Cs$_3$CuCrO$_4$ in Amm2 | PBE+U | magnetic moment 0.33 Bohr magnetons per atom
CrWVO$_6$ in P$\bar{4}$2$_1$m, -1.2% biaxial strain in the (001) plane | GGA-PBEsol | magnetic moment 0.55 Bohr magnetons per atom
LaCo$_2$As$_2$ in I4/mmm, on the lattice of LaPd2As2 | GGA-PBE | magnetic moment 0.40 Bohr magnetons per atom; vs experiment: unstrained LaCo2As2 (I4/mmm): saturation moment per atom = 0.2 μB (single crystal, 2 K, magnetization against field)
Co$_2$PtNi$_9$ in P4/mmm | SCAN | magnetic moment 0.91 Bohr magnetons per atom